r2SCAN meta-GGA predicts that GaAl2PSb2 (space group Cm) has an atomic volume of 26.0 A^3/atom.
DFT (PBE) predicts that SnGe (space group Pmma) has an atomic volume of 30.5 A^3/atom.
DFT (PBEsol) gives InScN2 (space group R-3m) an atomic volume of 11.8 A^3/atom.
In experiments on ZrGeO4 (I41/a), the volume is 10.41 Å³/atom (diffraction). MACE-MPA-0 (machine-learned potential) predicts that ZrGeO4 (space group I41/a) has an atomic volume of 10.9 A^3/atom.